1. Ti2NbAu (P42/mmc, tetragonal): r2SCAN+rVV10 ⟨σ_abs⟩/V over the 700–1350 nm band for a small sphere in H₂O 2.7 μm² per μm³, ⟨σ_abs⟩/V over the 400–700 nm band for a small sphere in H₂O 15.7 μm² per μm³
2. Na2HfF6 (sodium hexafluorohafnate) (P21/c, monoclinic): HSE06 computed direct band gap 9.48 eV
3. SrRh3As (P4mm, tetragonal): isotropic Eliashberg theory in PBEsol superconducting transition temperature from isotropic Eliashberg theory 0.7 K
4. Cu3Ge (copper germanide) (Cmmm, orthorhombic), compare: elements: LDA DFT-LDA atomic volume 12.47 Å3/atom, E_f (LDA) 0.073 eV/atom
5. AcTe3S (P21/m): r2SCAN+rVV10 computed band gap E_g 0.00 eV
6. BaCd2I6 (Pmmn, orthorhombic): r2SCAN+rVV10 magnetic moment per atom 0.00 μ_B/atom
7. MgIn2SnP4 (I-4, tetragonal), start: HSE06: GW (G0W0@HSE06) computed band gap E_g 1.85 eV
8. AgGaS2 (silver gallium sulfide) (C222, orthorhombic): r2SCAN average volume per atom 21.5 Å3/atom; vs measured: AgGaS2 (I-42d): volume = 21.30 Å³/atom (diffraction)
9. ScBeB4 (Cmmm, orthorhombic): PBE magnetic moment per atom 0.00 μ_B/atom
10. PdIn2Te3 (R-3m, rhombohedral): isotropic Eliashberg theory in r2SCAN r2SCAN-based critical temperature within the isotropic Migdal–Eliashberg formalism 4.7 K
11. ZnGa2Te4 (zinc gallium telluride) (P-42m, tetragonal): r2SCAN magnetic moment per atom 0.00 μ_B/atom
12. NdRe2B2 (Fddd, orthorhombic): r2SCAN crystal density 11.59 g/cc, energy above the convex hull of competing phases 119 meV atom⁻¹, Fermi-level density of states 0.49 per eV per atom
13. NaTlS2 (I4/mcm): r2SCAN magnetic moment per atom 0.00 μ_B/atom
14. thallium indium disulfide-II (R-3m, rhombohedral): r2SCAN+rVV10 min. optical phonon freq. 46 1/cm, highest Γ-point phonon frequency including LO–TO splitting 289 1/cm, Tl vibrational wavenumber (in phase with its own images) 47 1/cm
15. HfZrAu2Ga2 (P-6m2, hexagonal): r2SCAN formation energy -0.64 eV/atom
16. Li4CrO5 (C2/c, monoclinic): r2SCAN formation energy -2.07 eV/atom